{"formula": "ordered Mg0.5Cd0.5Te0.375S0.125Se0.5", "sg": "P1, No. 1", "xc": "PET-OMat-S (machine-learned potential)", "K0 [GPa]": 31}
{"formula": "CrB-type scandium monosilicide", "sg": "Cmcm, No. 63", "case": "(100) plane strained biaxially by +1%", "xc": "HSE12s", "DOS near EF (about ±0.2 eV) [states/eV per atom]": 0.409, "average vF [10⁵ m/s]": 5.769}
{"formula": "bismuth oxide", "sg": "P-421c, No. 114", "case": "+0.5% axial strain in the [110] direction", "xc": "r2SCAN", "cell volume per atom [Å³ per atom]": 17, "experiment": "unstrained Bi2O3 (P-421c): volume 16.91 Å³/atom (diffraction)"}
{"formula": "CaNiF6", "sg": "R-3", "xc": "M06-2X", "calculated minimum direct band gap [eV]": 8.467, "median of the energy distribution of optical transitions [eV]": 11.76}
{"formula": "Cu3Zr5", "sg": "P4/mmm, No. 123", "case": "(001) plane strained biaxially by +1%", "xc": "EAM (force field)", "cell volume per atom [Å³ per atom]": 19}
{"formula": "Sc3SnN2", "sg": "P63/mmc", "case": "at 6 GPa", "xc": "MS0", "spectral reflectance at 589 nm [%]": 52.69, "RI at 589 nm": 2.472, "RI at 193 nm": 1.781, "extinction coefficient k at 193 nm": 1.935}
{"formula": "FeV2C2", "sg": "Cmc21, No. 36", "xc": "LDA", "remark": "doubtful: it includes the strain energy of another functional's geometry", "ΔHf [eV per atom]": -0.3}
{"formula": "monoclinic nickel tungstate", "case": "(010) plane strained biaxially by -2%", "xc": "HSE06", "magnetic moment per atom [μB/atom]": 0.3}